Calculated properties

1. AgRbTe [P-6m2]: LDA enthalpy of formation -0.62 eV/atom
2. RhTi2C [P63/mmc], on the lattice of V2RhC: PBEsol ρ(300 K) 11.4 micro-ohm cm
3. RuCaSrBaO6 [I-4]: r²SCAN electronic density of states near the Fermi level (within about 0.4 eV) 0.329 states/eV per atom, spin polarization near the Fermi level 97.96 %, highest Γ-point phonon frequency of the simulation cell 749.4 cm-1, maximum local spin moment 1.203 μB
4. AlIn6N6Sb [R3m]: HLE17 electronic density of states near the Fermi level (within about 0.4 eV) 0.120 states/eV per atom
5. TaYN2O [Pmc21]: HSE06 calculated E_gap 2.48 eV; vs measured: TaYN2O (alloy, Pnma): band gap 2.1 eV (diffuse reflectance)
6. GaInSb2P4 [Amm2]: optPBE-vdW enthalpy of formation 0.05 eV/atom
7. Hf2GaP [Cmcm]: r²SCAN lowest optical phonon frequency at Γ (imaginary shown as negative) 57.86 cm-1
8. Mn2IrB2 [Cmmm]: vdW-DF-cx (remark: doubtful: it includes the strain energy of another functional's geometry) enthalpy of formation -0.35 eV/atom
9. Sc2HfO [P63/mmc]: HSE06 electronic density of states near the Fermi level (within about 0.2 eV) 0.629 states/eV per atom
10. ordered Hf0.5Ti0.5O2 [I41/amd]: mBJ calculated E_gap 4.62 eV; vs measured: Hf0.5Ti0.5O2 (orthorhombic, Pbcn): optical gap 3.42 eV (nanostructure, nanocrystalline sputtered film, allowed indirect transition, optical transmission)
11. BiZnK4Sb [R3m]: LDA electron band mass 0.20 mₑ
12. PtSrAs [P63/mmc]: PET-MAD-S 1.6 (machine-learned potential) enthalpy of formation -1.16 eV/atom
13. Hf2GeS4Se2 [Cm], -1% uniaxial strain along [010]: SevenNet-0+D3(BJ) (machine-learned potential) lowest optical phonon frequency at Γ (imaginary shown as negative) 52.62 cm-1
14. MgRhNiIn [F-43m]: PBEsol enthalpy of formation -0.35 eV/atom
15. HfSiC2 [P3m1], +1% uniaxial strain along [0001]: OFR2 atomic volume 13.1 Å^3/atom
16. ZnCoRuTa [F-43m]: r²SCAN atomic volume 13.6 Å^3/atom
17. Al2GaInN4 [Pmm2]: HSE06 calculated E_g (direct) 3.009 eV
18. V4Zr3HfGe4 [I4mm]: PBEsol (remark: without LO-TO splitting) highest-frequency Γ mode without LO–TO splitting 316 cm-1
19. L12 Pt3Zr, -1.5% biaxial strain in the (001) plane: r²SCAN atomic volume 16.0 Å^3/atom; vs measured: unstrained Pt3Zr (Pm-3m): volume 15.88 Å³/atom (diffraction)
20. VSn2S5Se [P3m1]: HSE06+D3(BJ) maximum local spin moment 1.232 μB
21. LiAlS2 (lithium aluminum disulfide) [P-4m2]: GAM bulk modulus 49 GPa
22. AlNi2 [Cmc21]: LDA electronic density of states near the Fermi level (within about 0.2 eV) 0.705 states/eV per atom
23. ordered Ba2Zn0.5Cd0.5 [P2/m]: SG4 electronic density of states near the Fermi level (within about 0.4 eV) 1.004 states/eV per atom
24. Ca2NaKCl2Br4 [Amm2]: PBEsol atomic volume 28.5 Å^3/atom
25. Ag2SbAlSe4 [I-4]: PBEsol+D3(BJ) calculated E_gap 0.88 eV
26. CrRu2Ga [Fm-3m]: r2SCAN-L net magnetization 0.31 μB/atom
27. VW2TaP4 [P-6m2]: mBEEF electronic density of states near the Fermi level (within about 0.2 eV) 0.452 states/eV per atom
28. Sc2La4O9 [P3m1]: PBEsol (remark: doubtful: the cell is unstable against strain in DFT) C11 187.1 GPa, C12 159.5 GPa, C13 88.78 GPa, C33 148.1 GPa, C44 59.60 GPa
29. In2HgCu2Se3S2 [Cm]: HSE06 atomic volume 24.3 Å^3/atom
30. ordered V2Se0.25S0.75 [I4mm]: optB88-vdW calculated E_gap 0.00 eV
31. Pb3SnS8 [P422]: SOGGA (remark: doubtful: it includes the strain energy of another functional's geometry) enthalpy of formation -0.31 eV/atom
32. BAl6P6As [R3m]: revPBE0 calculated E_gap 2.12 eV